First-principles data

Task: estimate the PET-OMat-S (machine-learned potential) result for CoAg (R-3m, #166).
Answer: E_f 0.4 eV per atom

Q: What does PET-OMAD-S (machine-learned potential) give for TaNbN2 (P4/mmm)?
A: The E_f is -1.1 eV per atom.

Task: estimate the PET-OMat-S (machine-learned potential) result for HfAg₃ (Pm-3m, #221).
Answer: E_f 0.2 eV per atom

Q: What does DFT (PBE) give for TaNb₃O₈ (Cmmm, #65) (remark: doubtful: it includes the strain energy of another functional's geometry)?
A: The E_f is -2.6 eV per atom.

Q: What does r2SCAN meta-GGA give for Co₈GeSi₇ (Pm, #6) (remark: doubtful: it includes the strain energy of another functional's geometry)?
A: The E_f is -0.4 eV per atom.

Q: What does WC give for Cu3Au-type PtCu₃?
A: The E_f is -0.1 eV per atom.
In experiments on it, the formation enthalpy is -43.2 kJ/mol, or -0.112 eV per atom.

Task: estimate the LAK result for TaNbW₅Mo (R3m, #160) (remark: doubtful: it includes the strain energy of another functional's geometry).
Answer: E_f 0.0 eV per atom

Q: What does PBE+U give for SrCo3Sn4O12 (Im-3)?
A: The E_f is -2.0 eV per atom.

Task: estimate the DFT (PBE) result for niobium digermanide (Pnma, #62).
Answer: E_f -0.3 eV per atom
As measured, NbGe2 (hexagonal, P6222) has a formation enthalpy of -87.1 kJ/mol (298 K, derived from disproportionation temperature and thermodynamic data).

Task: estimate the r2SCAN meta-GGA result for indium phosphide.
Answer: E_f -0.4 eV per atom
In the lab, it shows a formation enthalpy of -88.7 kJ/mol (298 K).

Task: estimate the DFT (PBEsol) result for Hf₃GeO₈ (P2/m, #10).
Answer: E_f -3.1 eV per atom

Task: estimate the DFT-LDA result for K₄PI (R-3m, #166).
Answer: E_f -0.9 eV per atom

Q: What does WC give for RuWO5 (Amm2) (remark: doubtful: it includes the strain energy of another functional's geometry)?
A: The E_f is -1.6 eV per atom.

Task: estimate the DFT (PBE) result for Ta₂GeSn (P-6m2, #187) (remark: doubtful: it includes the strain energy of another functional's geometry).
Answer: E_f 1.2 eV per atom

Q: What does vdW-DF-C09 give for BiGaSe₂Te (R3m, #160) (remark: doubtful: it includes the strain energy of another functional's geometry)?
A: The E_f is -0.3 eV per atom.

Task: estimate the MACE-MPA-0 (machine-learned potential) result for CdBeSeTe (P3m1).
Answer: E_f -0.5 eV per atom